According to optB86b-vdW, cubic CuPdSc2 (Fm-3m) has an electronic DOS in a window of about ±0.2 eV centered on the Fermi energy of 0.746 states/eV per atom, a mean carrier speed at the Fermi energy of 4.776 10⁵ m/s, a Voigt–Reuss–Hill shear modulus of 39.34 GPa, a Hill-averaged Young's modulus of 105.2 GPa, a single-crystal elastic constant C11 of 146.7 GPa and a single-crystal elastic constant C12 of 87.30 GPa.
At the SOGGA11-X level, tetragonal AZTS (P-42c) shows a theoretical minimum direct energy gap of 3.302 eV.
At the DFT-HSE06 level, tetragonal CuFe3Pt12 (P4/mmm) (remark: not the ground state) shows a cell volume per atom of 15 Å³/atom.
According to DFT (LDA), MnPt4Cd3 (Pmmm) (on the lattice of MnPt4Zn3) has a magnetization M of 0.6 μB/atom.
According to r2SCAN+D3(BJ), hexagonal SSb (P63mc) has a theoretical bandgap energy of 0.0 eV.
At the DFT-r2SCAN level, Rh10SnGe5 (Pm) (-1.5% biaxial strain in the (001) plane) shows an a-axis lattice constant of 5.453 Å, a unit cell dimension b of 3.934 Å, a cell length c of 10.65 Å, a density of 10.99 g/cm³, a mean nearest-neighbour (NN) spacing of 2.461 Å and a minimum distance from Sn to its nearest neighbors of 2.602 Å.
According to vdW-DF, tetragonal BaCrNiO5Y (P4mm) has an electronic DOS in a window of about ±0.2 eV centered on the Fermi energy of 0.510 states/eV per atom, a spin polarisation in the vicinity of the Fermi level of 66.83 % and a highest spin magnetic moment among all atomic sites of 2.489 μB.
At the DFT-r2SCAN level, trigonal Fe2Pt (P-3m1) (pressure: 20 GPa) shows an electronic DOS in a window of about ±0.2 eV centered on the Fermi energy of 0.965 states/eV per atom, a spin polarisation in the vicinity of the Fermi level of -72.56 % and a highest spin magnetic moment among all atomic sites of 3.053 μB.
At the PET-MAD-S 1.6 (machine-learned potential) level, hexagonal CZnZr2 (P63/mmc) shows a single-crystal elastic constant C44 of 41.12 GPa, a VRH Poisson's ratio of 0.261, an aggregate compressional wave velocity V_P of 5.557 km/s, an aggregate shear-wave velocity V_S of 3.159 km/s and a Debye temperature from elastic constants of 407.6 K.
According to DFT-PBEsol, orthorhombic Cd2O4Pt (Cmmm) (remark: doubtful: the gap is so narrow that the bands may be inverted) has an orientationally averaged effective hole mass (harmonic average) of 0.999 m_e.
According to HSE06+D3(BJ), triclinic C7H9NO2S (P1) ((100) in-plane biaxial strain of +0.75%) has a theoretical bandgap energy of 5.1 eV.
According to r2SCAN+D3(BJ), monoclinic C8H6Te2 (P21/c) has a formation energy of 0.2 eV atom⁻¹.
According to DFT-HSE06, BaAl2TiO6 (R-3) has a theoretical minimum direct energy gap of 5.070 eV and an optical transition energy (median) of 10.77 eV.
At the rVV10 level, FeOCl (P2/c) (on the lattice of FeOBr) shows a magnetization M of 0.0 μB/atom.
According to DFT-r2SCAN, tetragonal CoF4Rb2 (I4/mmm) (uniaxial [110] strain of -2%) has a mean transverse normal strain of 0.531 %.
At the DFT-PBEsol level, Ti2V2CN3 (Cmmm) (+1.2% uniaxial strain along [001]) shows an electronic DOS in a window of about ±0.2 eV centered on the Fermi energy of 0.516 states/eV per atom, a strain energy E_s of 1.620 meV/atom and a σ_uniaxial (tensile > 0) of 5.577 GPa.
At the DD-RSH-CAM level, tetragonal Br5ClRb2Zr (I4mm) shows a theoretical bandgap energy of 5.5 eV.
According to DFT (LDA), trigonal ordered Ga0.875Al0.125S (P3m1) has a theoretical minimum direct energy gap of 1.566 eV.
At the r2SCAN+D3(BJ) level, β-krypton(II) fluoride (pressure: 8 GPa) (remark: without LO-TO splitting) shows a highest-frequency Γ mode without LO–TO splitting of 557 cm-1.
According to vdW-DF2, vacancy-ordered double perovskite rubidium chloroplatinate (Fm-3m) has a cell volume per atom of 29 Å³/atom. In experiments on it, the volume is 26.81 Å³/atom (diffraction).
At the BEEF-vdW level, M'-yttrium orthotantalate (applied [100]–[010] shear of +3.6%) shows a theoretical minimum direct energy gap of 4.389 eV. In experiments on unstrained YTaO4 (C2/c), the band gap is 5.0 eV (transmittance).
According to PBE0, trigonal Mg2S4Si (P-3m1) (uniaxial ε_[11-20] = +2%, ε_⊥ = 0) has a theoretical bandgap energy of 4.0 eV.
According to DFT-HSE06, hexagonal molybdenum monocarbide (P63/mmc) has an electronic DOS in a window of about ±0.4 eV centered on the Fermi energy of 0.277 states/eV per atom, a Voigt–Reuss–Hill shear modulus of 225.5 GPa, a Hill-averaged Young's modulus of 565.1 GPa, a VRH Poisson's ratio of 0.253, an aggregate compressional wave velocity V_P of 8.820 km/s and an aggregate shear-wave velocity V_S of 5.072 km/s. Measurements on MoC (hexagonal) find a Poisson's ratio of 0.204.
According to BEEF-vdW, YVOSe2 (C2/m) (spins ferromagnetic) has a magnetization M of 0.4 μB/atom.